At the PET-OMat-S (machine-learned potential) level, Ga1 In2 P3 in I-4m2 (at 8 GPa) shows a cell volume per atom of 22.2 A^3/atom.
At the DFT-LDA level, Co1 Ga1 Ru1 Ti1 in F-43m (at 4 GPa) shows a cell volume per atom of 12.3 A^3/atom.
At the r2SCAN+rVV10 level, I5 In4 Rb1 in I4/m shows a cell volume per atom of 42.4 A^3/atom.
At the PET-MAD-S 1.6 (machine-learned potential) level, α-B$_{6}$O (at 4 GPa) shows a cell volume per atom of 7.1 A^3/atom. When B6O (R-3m) at ambient pressure is measured, the volume is 7.34 Å³/atom (diffraction).